Simulation summary

Ti₃Ta₃Al₂C₄ (space group P-3m1, trigonal) | PBE | electronic density of states near the Fermi level (within about 0.4 eV) 0.292 states/eV per atom
HgBa₂CuO₄ (space group P4/mmm, tetragonal), Li substituting for Cu (Li_Cu), 1 of 4 replaced | PBEsol | electronic density of states near the Fermi level (within about 0.4 eV) 0.086 states/eV per atom
LaRh₃B₂ (space group P6/mmm, hexagonal), neutral vacancy on the La sublattice (V_La), supercell of 36 atoms | AM05 | electronic density of states near the Fermi level (within about 0.4 eV) 0.415 states/eV per atom
Mg₆Zn₅In (space group Imm2, orthorhombic) | PBEsol | electronic density of states near the Fermi level (within about 0.4 eV) 0.325 states/eV per atom
SrRuO₃ (space group Imma, orthorhombic) | PBEsol | electronic density of states near the Fermi level (within about 0.4 eV) 0.529 states/eV per atom | DOS spin polarization near E_F -21.11 % | maximum site-projected spin moment 0.948 μB; vs measured: SrRuO3 (Pnma): ordered moment 1.4 μB (for Ru, neutron powder diffraction)
ordered Hf₀.₂₅Zr₀.₅Ti₀.₂₅N (space group Pmm2, orthorhombic), neutral vacancy on the N sublattice (V_N) (site 1 of 4), supercell of 32 atoms | r2SCAN | electronic density of states near the Fermi level (within about 0.4 eV) 0.375 states/eV per atom
Ba₇Ga₄As₉ (space group Pmmn, orthorhombic), neutral vacancy on the Ba sublattice (V_Ba) (7-fold site), supercell of 40 atoms | r2SCAN | electronic density of states near the Fermi level (within about 0.4 eV) 0.245 states/eV per atom
ordered W₀.₅Mo₀.₅OS (space group P-6m2, hexagonal), F substituting for S (F_S), 1 of 8 replaced | optB88-vdW (remark: doubtful: the average over energy may be far from the value at the Fermi level itself, and can even change the other way) | electronic density of states near the Fermi level (within about 0.4 eV) 0.152 states/eV per atom
Au5CuSn6 (space group R-3) | LAK | electronic density of states near the Fermi level (within about 0.4 eV) 0.338 states/eV per atom
SnSi₂Ge₃ (space group P3m1, trigonal), Ga substituting for Sn (Ga_Sn), 1 of 4 replaced | PBE | electronic density of states near the Fermi level (within about 0.4 eV) 0.095 states/eV per atom
MnFePd₆ (space group Fm-3m, cubic), neutral vacancy on the Pd sublattice (V_Pd), supercell of 32 atoms | r2SCAN | electronic density of states near the Fermi level (within about 0.4 eV) 0.638 states/eV per atom | DOS spin polarization near E_F -31.81 % | net spin magnetization integrated over the cell 36.75 μB | maximum site-projected spin moment 4.202 μB
β-tin Si (space group I4₁/amd, tetragonal), (0 0 1) surface, thickness t = 5.3 Å | BLYP | electronic density of states near the Fermi level (within about 0.4 eV) 0.385 states/eV per atom
SbGaSe2Te (space group Cm) | LDA | electronic density of states near the Fermi level (within about 0.4 eV) 0.289 states/eV per atom
Hf₃S₂Se₃Te (space group P3m1, trigonal), neutral Li at an interstitial site (Liᵢ), supercell of 36 atoms | rev-vdW-DF2 | electronic density of states near the Fermi level (within about 0.4 eV) 0.208 states/eV per atom
Pt₂Ge (space group P31m, trigonal), neutral vacancy on the Ge sublattice (V_Ge) (site 1 of 2), supercell of 27 atoms | r2SCAN | electronic density of states near the Fermi level (within about 0.4 eV) 0.369 states/eV per atom
Hf₂TiCN₂ (space group P3m1, trigonal) | r2SCAN+rVV10 | electronic density of states near the Fermi level (within about 0.4 eV) 0.289 states/eV per atom